DFT results

α-Cd3P2 (space group P42/nmc), on the r2SCAN structure; PBE0; calculated bandgap 1.27 eV; vs experimental value: band gap = 0.55 eV (bulk)
Ba₃Er₂P₄S₁₆ (space group Pbcn); rev-vdW-DF2; a-axis length 19.020 angstrom; b lattice parameter 10.211 angstrom; lattice constant c 12.555 angstrom; vs experimental value: a = 19.078, b = 10.241, c = 12.568 Å (293 K, diffraction, on the paper's own axes)
cubic perovskite KNiF₃; r2SCAN; c33 164 GPa; c44 38.5 GPa; c66 38.5 GPa
layered perovskite Sr₂TiO₄, r2SCAN-optimized structure; DD-r2SCANH with spin-orbit coupling; calculated smallest direct band-gap energy Eg,dir 4.47 eV
HgCr₂Se₄ (space group Fd3̄m); MS2; spin moment of chromium 2.78 μB; vs experimental value: ordered moment = 3 μB (for Cr, 2 K, saturation magnetization per Cr ion)
Zn₃P₂S₈ (space group P4̄n2), r2SCAN-optimized structure; HSE06; calculated bandgap 3.47 eV; vs experimental value: band gap = 3.12 eV (optical)
LaIr₃ (space group R3̄m); HSE06; ΔEf -0.60 eV/atom
perovskite DyFeO₃; HSE06+D3; ion-clamped dielectric constant 4.99
EuZn₂P₂ (space group P3̄m1); r2SCAN; spin moment of europium 6.79 μB
defect chalcopyrite CdIn₂Te₄, r2SCAN+rVV10 optimized structure; PBE0; calculated bandgap 2.26 eV; vs experimental value: band gap = 1.2 eV (295 K, photocurrent spectroscopy)
chalcopyrite CuGaS₂ (space group I4̄2d); r2SCAN+D4 (remark: without LO-TO splitting); highest-frequency Γ mode without LO–TO splitting 368 cm-1; vs experimental value: highest zone-centre phonon = 372 cm⁻¹ (chalcopyrite, Raman spectroscopy)
half-Heusler LaPdBi; BEEF-vdW; bulk modulus K 64 GPa
alpha-GeTe (space group R3m); PBE+D3 (remark: D3 may have made this false); ΔEf -0.12 eV/atom; vs experimental value: formation enthalpy = -49.6 kJ/mol, or -0.257 eV per atom (at 298 K)
SrSn₂Se₄ (space group Fdd2); optB88-vdW; mean atomic volume 30.3 A^3/atom; vs experimental value: volume = 28.99 Å³/atom (293 K, diffraction)
Tl₂O (space group R3̄m); PBEsol; a-axis length 3.505 angstrom; lattice constant c 37.847 angstrom; vs experimental value: a = 3.516, c = 37.84 Å (anti-CdI2 polytype, rhombohedral)
HfB2O5 (space group P21/c); optB88-vdW; shear modulus (isotropic average) 141 GPa; Young's modulus of a randomly oriented polycrystal 350 GPa; aggregate Poisson's ratio 0.246; c11 400 GPa; c12 141 GPa; c13 108 GPa
KVO₃ (space group Pbcm); PBE+U (remark: of the electrons alone, at long wavelengths); RI 1.77; optical anisotropy Δn 0.137; vs experimental value: refractive index = 1.842 (at 589 nm, middle principal value), size of the birefringence = 0.142
K₂CuNbS₄ (space group Fddd); revPBE; calculated bandgap 2.00 eV
rutile FeF₂; vdW-DF3-opt2; a-axis length 4.657 angstrom; lattice constant c 3.337 angstrom; vs experimental value: a = 4.679, c = 3.304 Å (rutile)
K₂CuGa₃Se₆ (space group C2/c), r2SCAN+rVV10 optimized structure; r2SCAN0; calculated bandgap 3.33 eV
CuAl2-type FeGe₂; PBEsol; mean atomic volume 13.8 A^3/atom
LaOs4Sb12 (space group Im-3); PBE+D3; a-axis length 9.318 angstrom; vs experimental value: a = 9.303 Å (X-ray diffraction)
LiSrAlF₆ (space group P3̄1c); PBE0; calculated bandgap 10.46 eV; vs experimental value: optical gap = 10.4 eV (optical absorption edge)
HgCr₂S₄ (space group Fd3̄m); BEEF-vdW; net spin moment 0.86 μB per atom; vs experimental value: saturation moment per atom = 0.757 μB (spinel, 4 K)